VNa2O3 (No. 36)
functional: PET-OMat-S (machine-learned potential)
cell volume per atom: 14.5 A^3/atom

ScGaN2 (R-3m)
functional: r2SCAN
cell volume per atom: 10.4 A^3/atom

ordered Al0.5Sc0.5N (No. 12)
functional: PET-OMAD-S (machine-learned potential)
cell volume per atom: 9.8 A^3/atom

CrNaAsO4 (No. 2)
functional: PBE+U
cell volume per atom: 15.4 A^3/atom

InSbS4 (No. 65)
functional: PBEsol
cell volume per atom: 23.4 A^3/atom

NbSiC2 (No. 160)
functional: PBE
cell volume per atom: 12.4 A^3/atom

YSi2TaO8 (No. 119)
functional: r²SCAN+D3(BJ)-ATM
cell volume per atom: 11.0 A^3/atom

GaAl2K (No. 216)
functional: PBEsol
cell volume per atom: 21.3 A^3/atom

AlCuTe2 (No. 156)
functional: PBEsol
cell volume per atom: 27.1 A^3/atom

MgNa2Se2 (No. 72)
functional: LDA
cell volume per atom: 24.1 A^3/atom

MoRe2O9 (No. 65)
functional: PBE
cell volume per atom: 15.1 A^3/atom

ordered Cd0.5Zn0.5O (No. 156)
functional: PBE
cell volume per atom: 14.6 A^3/atom

Li2TiMoO6 (R3)
functional: CHGNet 0.3.0 (machine-learned potential)
cell volume per atom: 11.0 A^3/atom

cubic perovskite AlLaO3, ε_biax = +1.6% in the (001) plane
functional: LDA
cell volume per atom: 10.7 A^3/atom
experimental value: unstrained AlLaO3 (Pm-3m): volume 11.11 Å³/atom (diffraction)

NbW2MoS8 (P3m1), at 1 GPa
functional: PBE+D3(BJ)
cell volume per atom: 17.3 A^3/atom

alpha-Bi2SeO5, +1.5% uniaxial strain parallel to [001]
functional: SevenNet-l3i5+D3(BJ) (machine-learned potential)
cell volume per atom: 16.0 A^3/atom
experimental value: unstrained Bi2SeO5 (Aem2): volume 15.91 Å³/atom (293 K, diffraction)

zinc-blende GaP (F-43m)
functional: LAK
cell volume per atom: 21.0 A^3/atom
experimental value: volume 20.24 Å³/atom (diffraction)

ordered Ta0.5Nb0.5VO5 (No. 6)
functional: PBEsol
cell volume per atom: 12.4 A^3/atom

Sn5SbAs6 (No. 8)
functional: PBE
cell volume per atom: 26.3 A^3/atom

CrWO6 (No. 35)
functional: PBE
cell volume per atom: 13.6 A^3/atom

rhombohedral Sb
functional: PET-OMat-S (machine-learned potential)
cell volume per atom: 32.0 A^3/atom
experimental value: volume 30.14 Å³/atom (diffraction)

Au2O3 (No. 43)
functional: r2SCAN
cell volume per atom: 13.3 A^3/atom
experimental value: volume 12.95 Å³/atom (diffraction)

ScB2N3 (No. 38)
functional: rVV10
cell volume per atom: 10.4 A^3/atom

LiH2OCl (No. 63)
functional: r2SCAN
cell volume per atom: 11.1 A^3/atom
experimental value: volume 11.26 Å³/atom (173 K, diffraction)